Calculated properties

Calculations on VPbTlO4 (space group Ama2) with r²SCAN yield a bulk modulus of 33 GPa. With r²SCAN, we obtain for ReNb (space group Fd-3m) a bulk modulus of 280 GPa. With r2SCAN+rVV10, we obtain for Os4GeSi3 (space group R3) a bulk modulus of 223 GPa. Calculations on GaCr2C MAX phase (no spin) with r²SCAN yield a bulk modulus of 205 GPa. Measurements on GaCr2C (P63/mmc) find a bulk modulus of 188 GPa (powder, synchrotron XRD in a diamond anvil cell to 50 GPa).